When B2 AgMg is calculated with DFT (PBEsol), the unit cell dimension a is 3.284 Å, the ρ is 6.196 g/cm3 and the average nearest-neighbour interatomic distance is 2.844 Å. Experimentally, it has a = 3.31 Å (β, cP2) and a density of 6.07 g/cm³ (beta', single crystal, 200 K). When PbCd₃F₈ (space group #221) is calculated with DFT (PBEsol), the longitudinal acoustic velocity (polycrystalline average) is 4.437 km s⁻¹, the transverse wave speed c_T in a polycrystalline solid is 1.967 km s⁻¹ and the Debye temperature (elastic) is 274.3 K. We ran PET-OMAD-S (machine-learned potential) on ordered Mg₀.₅Zn₀.₅O (space group #156) (uniaxial strain ε = +4.5% along [0001]) and found that its directionally averaged lattice thermal conductivity κ_L at 300 K is 38.04 W/m-K, its phonon thermal conductivity perpendicular to the c-axis at 300 K is 41.86 W/m-K, its κ_L,c(300 K) is 30.41 W/m-K and its κ_l,avg (300 K, no isotope scattering) is 40.92 W/m-K. When defect chalcopyrite zinc aluminum selenide is calculated with DFT (PBEsol), the calculated band-gap energy is 2.19 eV. Measurements on it find a band gap of 3.52 eV (at 13 K, by optical spectroscopy, on a single crystal). When antifluorite sodium telluride is calculated with DFT (PBEsol) (remark: without LO-TO splitting), the top zone-centre optical mode is 160 cm-1. We ran DFT (PBEsol) on TiSe (space group P-6m2) (on the lattice of TiS) and found that its calculated band-gap energy is 0.00 eV. We ran RPBE+D3 on hcp cadmium (space group #194) ((101̄0) biaxial strain, ε = -1.5%) (remark: doubtful) and found that its mean density of states in a window of roughly ±0.2 eV centred on E_F is 0.302 states/eV per atom and its E_strained − E_unstrained is 2.227 meV atom⁻¹. When InAl2As2Sb (space group I-4m2) is calculated with PET-OMAD-S+D3(BJ) (machine-learned potential), the elastic tensor component C44 is 38.70 GPa, the ν_VRH is 0.297, the Vickers hardness (empirical model) is 4.345 GPa, the longitudinal acoustic velocity (polycrystalline average) is 4.599 km s⁻¹, the transverse wave speed c_T in a polycrystalline solid is 2.469 km s⁻¹ and the Debye temperature (elastic) is 277.7 K. We ran MACE-MPA-0 (machine-learned potential) on LaSe (lanthanum monoselenide) (space group #225) (in the LaSb lattice) and found that its arithmetic mean of the Voigt and Reuss shear moduli is 18.33 GPa, its Young's modulus E in the Hill approximation is 44.09 GPa, its elastic tensor component C11 is 55.83 GPa, its elastic tensor component C12 is 9.17 GPa, its elastic tensor component C44 is 15.59 GPa and its ν_VRH is 0.203. When α-Pd₃Nb is calculated with PET-OMAD-S (machine-learned potential), the atomic volume is 15.0 Å³/atom. In the lab, it shows a volume of 14.90 Å³/atom (diffraction). When LaAgPb2 (space group P4/nmm) (on the lattice of LaAgSb2) is calculated with PBEsol+SOC, the mean density of states in a window of roughly ±0.2 eV centred on E_F is 0.618 states/eV per atom. When ScB₂C₂ (space group #127) is calculated with DFT (r2SCAN), the atomic volume is 9.1 Å³/atom.